* Cr₂Pt₃ [No. 139]: PET-OMat-S (machine-learned potential) volume 13.9 Å³/atom
* TiPtS₂Te₂ [No. 156], in the SnPtS₂Te₂ lattice: rVV10 lowest zone-center optical phonon frequency (negative if imaginary) -146.4 1/cm
* HfAuNiZn [F-43m]: PBEsol+SOC computed bandgap energy 0.00 eV
* In₄AlP₃Sb₂ [No. 44], P = 6 GPa: GGA-PBEsol (remark: without LO-TO splitting) highest-frequency Γ mode without LO–TO splitting 417 1/cm
* Ag4Pd4Ge [I4/mmm]: GGA-PBEsol elastic stiffness coefficient c33 184.4 GPa, elastic stiffness coefficient c44 53.73 GPa, Hill-averaged Poisson ratio 0.377, longitudinal sound velocity vl (polycrystalline) 4.329 km s⁻¹, transverse wave speed cT in a polycrystalline solid 1.927 km s⁻¹, θD^el 259.9 K
* TiNbTaC₃ [No. 44]: SevenNet-l3i5 (machine-learned potential) lowest zone-center optical phonon frequency (negative if imaginary) 112.9 1/cm
* L21 FeCo₂Ga, +2.4% equibiaxial strain in (001): HSE03 lowest zone-center optical phonon frequency (negative if imaginary) 188.8 1/cm
* Cd₂Mg₂S₃Se [No. 25]: DD-PBE0 computed bandgap energy 3.17 eV
* chalcopyrite ZnGeP₂: TM E_f -0.15 eV per atom [experimental value: formation enthalpy = -96.7 kJ/mol]
* ZrNi4Zn [F-43m]: MS-B86bl D(E) averaged from about 0.2 eV below to about 0.2 eV above EF 0.627 states/eV per atom
* Zn₄SSe₂Te [No. 121], -2% [001] uniaxial strain: r²SCAN volume 23.1 Å³/atom
* BaIr₂Pd [No. 160]: GGA-PBEsol (remark: without LO-TO splitting) highest-frequency Γ mode without LO–TO splitting 193 1/cm
* TaP [No. 109]: WC volume 15.6 Å³/atom
* PbGeTeO₆ [No. 149]: HSE06+BSE binding energy Eb of the lowest-energy direct exciton 0.346 eV, E_opt (first bright exciton) 3.461 eV, refractive index n at 589 nm with electron-hole interaction 2.130
* TiPdCu₂ [No. 59], in the TiPdAu₂ lattice: r²SCAN D(E) averaged from about 0.2 eV below to about 0.2 eV above EF 0.671 states/eV per atom
* Cd2Zn2STe2Se [Pm]: PET-OMAD-S (machine-learned potential) lowest zone-center optical phonon frequency (negative if imaginary) 30.78 1/cm
* ScInN₂ [No. 160], -0.5% equibiaxial strain in (0001): HSE computed min. direct gap 2.308 eV
* BaMoO₄ [No. 63]: MN12-SX computed min. direct gap 5.713 eV [experimental value: BaMoO4 (scheelite, I41/a): optical gap = 4.47 eV (powder, ball-milled 30 min at 850 rpm, crystallite size 27 nm, UV-Vis absorption)]
* Ca₂AsP₃N₈ [No. 1]: r²SCAN average bond length from As to its 4 closest atoms 1.783 Å
* Si₂GeC [No. 115]: LAK (remark: doubtful: the cell and its end members may not have kept one structure) mixing enthalpy with respect to F4̄3m SiC and F4̄3m SiGe 505.9 meV atom⁻¹
* ZrTiMoPd [F-43m]: EAM (force field) volume 18.1 Å³/atom
* delafossite AgAlO₂ [No. 166]: r²SCAN volume 11.0 Å³/atom [experimental value: AgAlO2 (P63/mmc): volume = 11.09 Å³/atom (diffraction)]
* Ba₂CdO₃ [No. 71]: mBJ computed bandgap energy 3.41 eV
* ZrSiC₂ [No. 156], +2.4% equibiaxial strain in (0001), other strain components zero: r²SCAN E_strain 16.55 meV atom⁻¹, half-trace of the in-plane stress tensor (compression negative) 7.955 GPa
* TeSeO₆ [No. 148], SL with (m, n) = (1, 1): r2SCAN+rVV10 hole conductivity effective mass (directional harmonic mean) 2.107 m_0
* kesterite Cu₂ZnSnSe₄, -0.5% equibiaxial strain in (100): r²SCAN volume 23.0 Å³/atom [experimental value: unstrained Cu2ZnSnSe4 (I-42m): volume = 22.93 Å³/atom (diffraction)]
* RbCsTe [No. 129]: GGA-PBEsol (remark: without LO-TO splitting) highest-frequency Γ mode without LO–TO splitting 94 1/cm
* CdScS₂ [No. 166]: DFT-LDA (remark: without LO-TO splitting) highest-frequency Γ mode without LO–TO splitting 326 1/cm
* La₃AlS [No. 221]: r²SCAN ρ 4.782 g/cm3, mean nearest-neighbor separation 2.971 Å, lattice parameter a 5.487 Å, mean distance d_avg of the 6 nearest atoms from the S site 2.743 Å
* SrAuAs [No. 187]: r²SCAN lowest zone-center optical phonon frequency (negative if imaginary) 60.00 1/cm
* Ga3Al3Te2SeS3 [P31m]: rVV10 K0 30 GPa
* MgAu₂ZnAl [No. 156]: PET-MAD-S 1.6 (machine-learned potential) Hill shear modulus 34.23 GPa, E_VRH 91.59 GPa, elastic stiffness coefficient c11 142.0 GPa, elastic stiffness coefficient c12 55.86 GPa, elastic stiffness coefficient c13 62.20 GPa, elastic stiffness coefficient c33 220.7 GPa